brucite (Mg(OH)2) (P-3m1): theory against experiment

Volume. Calculations give 8.52 Å³/atom with DFT (PBE). In the lab it is 8.15 Å³/atom (diffraction).